DFT results

At the DFT-r2SCAN level, SiO2 (space group P6222) shows a calculated band gap of 6.3 eV. As measured, SiO2 (phase not stated) has a band gap of 9.0 eV (indirect).
At the DFT-PBE level, Sr2HfPbO6 (space group Fm-3m) (at 5 GPa) shows a calculated band gap of 2.8 eV.
At the GW (G0W0 from PBE) level, HfSiC2 (space group P63mc) shows a calculated band gap of 1.4 eV.
At the HSEsol level, Y2ZrSiO7 (space group Cm) shows a calculated band gap of 6.1 eV.
At the DFT-r2SCAN level, Ta3Nb3C4N2 (space group Pm) (+4.5% uniaxial strain along [001]) shows a calculated band gap of 0.0 eV.
According to vdW-DF-cx, Ti3SiO4 (space group Imm2) has a calculated band gap of 0.0 eV.
According to revPBE, PdCo (space group R-3m) (remark: not the ground state) has a calculated band gap of 0.0 eV. As measured, Pd0.5Co0.5 (alloy) has a band gap of 0 eV (metallic, no gap).
At the HSE06@PBE level, GeSn2N4 (space group P21/m) (uniaxial strain ∥ [001]: -2%) shows a calculated band gap of 1.9 eV.
At the WC level, Ba2SrTi3O9 (space group Amm2) (biaxial ε∥ = +1.2%, (001) plane) shows a calculated band gap of 2.0 eV.
At the GW (G0W0 from PBE) level, NaSb2NbO6 (space group P4mm) shows a calculated band gap of 1.3 eV.
At the HSE06@PBE level, InI (space group Pm-3m) shows a calculated band gap of 1.4 eV.
At the PBE+D2 level, CdZn3O4 (space group P3m1) (uniaxially strained by +4.5% along [0001], zero transverse strain) (remark: doubtful: the gap is so narrow that the bands may be crossed or inverted) shows a calculated band gap of 0.1 eV. Experimentally, CdZn3O4 (alloy, P63mc) has a band gap of 2.46 eV (film, near-band-edge luminescence).
At the GW (G0W0 from PBE) level, ScInN2 (space group Pmn21) shows a calculated band gap of 2.3 eV.
At the TPSS level, Sr2OF2 (space group Cmmm) shows a calculated band gap of 3.2 eV.
At the DFT-PBE level, HfTiV2O8 (space group Pm) (biaxial ε∥ = +0.8%, (010) plane) shows a calculated band gap of 0.2 eV.
At the DFT-PBE level, SnGeSi2O8 (space group Pm) (under biaxial strain of +2% in the (010) plane, other dimensions fixed) shows a calculated band gap of 1.6 eV.